Computed values

Experimentally, PtZn (P4/mmm) has a volume of 14.40 Å³/atom (diffraction).
Task: estimate the r2SCAN result for PtZn (space group Pmmn).
Answer: volume per atom 14.5 Å³/atom